DFT results

2H-SnS₂, -1% biaxial strain in the (0001) plane by GW (G0W0@LDA) => calculated minimum vertical band gap 2.648 eV [lab value: unstrained SnS2 (CdI2 type, P-3m1): smallest direct gap = 2.88 eV (single crystal, forbidden direct transitions, optical absorption)]
wurtzite BP (space group P6₃mc, no. 186), +2% uniaxial strain along [0001] by GW (G0W0@PBE) => calculated minimum vertical band gap 3.650 eV [lab value: BP (F-43m): smallest direct gap = 4.25 eV (film, photo- and electroreflectance)]
GaBAs₂ (space group P4̄m2, no. 115), -1.2% biaxial strain in the (001) plane by DFT-PBE => calculated minimum vertical band gap 0.713 eV
ScInN₂ (space group R3m, no. 160), at 10 GPa by r2SCAN+rVV10 => calculated minimum vertical band gap 1.881 eV
α-Na₂MoO₄ by DFT-PBEsol => calculated minimum vertical band gap 4.448 eV [lab value: optical gap = 4.57 eV (absorption edge from [F(R)hv]^2 plot, UV-Vis diffuse reflectance)]
diamond (C), +2% biaxial strain in the (001) plane by GFN1-xTB (tight binding) => calculated minimum vertical band gap 5.302 eV [lab value: unstrained C (diamond, Fd-3m): smallest direct gap = 7.4 eV (single crystal, 300 K, type IIa, optical)]
KI (space group Fm3̄m, no. 225) by LDA (VWN) => calculated minimum vertical band gap 3.657 eV [lab value: band gap = 6.3 eV (direct)]
half-Heusler LiMgP (space group F4̄3m, no. 216) by GW (G0W0@PBE) => calculated minimum vertical band gap 3.482 eV
BaBe₂N₂ (space group I4/mcm, no. 140) by DFT-PBEsol => calculated minimum vertical band gap 1.302 eV
otavite (CdCO₃) (space group R3̄c, no. 167), +1.5% uniaxial strain along [0001] by DFT-HSE06 => calculated minimum vertical band gap 5.622 eV
Cs₂PtC₂ (space group P3̄m1, no. 164) by DFT-HSE06 => calculated minimum vertical band gap 1.939 eV
MgCdS₂ (space group P3m1, no. 156) by PBE0@PBE => calculated minimum vertical band gap 3.691 eV
elpasolite Cs₂AgBiCl₆ by PBE0@PBE => calculated minimum vertical band gap 4.597 eV
BaGaGeH (space group P3m1, no. 156), on the lattice of SrGaGeH by DFT-PBEsol => calculated minimum vertical band gap 0.496 eV
CuAu-ordered GaAlN₂, +0.5% biaxial strain in the (001) plane by DFT-PBEsol => calculated minimum vertical band gap 2.757 eV
zinc-blende InP (space group F4̄3m, no. 216), -2% uniaxial strain along [111] by GW (G0W0@PBE) => calculated minimum vertical band gap 1.135 eV [lab value: unstrained InP (zincblende, F-43m): band gap = 1.42 eV]
CuAu-ordered InGaP₂, +3% biaxial strain in the (001) plane by HSE06@PBE => calculated minimum vertical band gap 1.493 eV [lab value: unstrained InGaP2 (alloy, F-43m): band gap = 1.9 eV (295 K)]
wurtzite GaN by GW (G0W0@PBEsol) => calculated minimum vertical band gap 3.156 eV [lab value: band gap = 3.4 eV (wurtzite, optical)]
cubic AlP, +2% uniaxial strain along [111], other dimensions held by GW (G0W0@PBE) => calculated minimum vertical band gap 3.898 eV [lab value: unstrained AlP (zincblende, F-43m): smallest direct gap = 3.62 eV (298 K)]
CaMg₂Sb₂ (space group P3̄m1, no. 164) by rev-vdW-DF2 => calculated minimum vertical band gap 1.256 eV
BAlN2 (space group R-3m) by DFT-HSE06 => calculated minimum vertical band gap 4.704 eV
Al₂PAs (space group P4̄m2, no. 115), +1.5% biaxial strain in the (001) plane by HSEsol => calculated minimum vertical band gap 1.920 eV
BeZnSeTe (space group P3m1, no. 156) by GW (G0W0@PBE) => calculated minimum vertical band gap 2.456 eV
zinc-blende CdTe (space group F4̄3m, no. 216) by PW91 => calculated minimum vertical band gap 0.709 eV [lab value: band gap = 1.43 eV (zincblende, 298 K)]
TiSiC₂ (space group P3m1, no. 156), +1% uniaxial strain along [1-100] by DFT-PBEsol (remark: doubtful: the k-points may have missed a band edge, or a crossing of bands) => calculated minimum vertical band gap 1.051 eV
Rb₂PdC₂ (space group P3̄m1, no. 164), on the lattice of K2PdC2 by HSE06@PBE => calculated minimum vertical band gap 2.653 eV [lab value: unstrained Rb2PdC2 (P-3m1): smallest direct gap = 2.77 eV (powder, diffuse reflectance)]
calcite CaCO3 (space group R-3c), +3% uniaxial strain along [0001] by AM05 => calculated minimum vertical band gap 5.078 eV
sperrylite (PtAs₂) by DFT-PBE => calculated minimum vertical band gap 0.991 eV
AgInTe2 (space group I-42d) by DFT-PBE (remark: doubtful: the gap is so narrow that the bands may be crossed or inverted) => calculated minimum vertical band gap 0.050 eV [lab value: smallest direct gap = 1.12 eV (300 K, absorption)]
MgCdSe₂ (space group R3m, no. 160), on the lattice of MgZnSe2 by GLLB-SC => calculated minimum vertical band gap 2.990 eV
CdSnS₂ (space group P4̄m2, no. 115) by DFT-r2SCAN => calculated minimum vertical band gap 1.131 eV
SiGe (space group P6̄m2, no. 187), -2.4% biaxial strain in the (10-10) plane by BLYP => calculated minimum vertical band gap 0.217 eV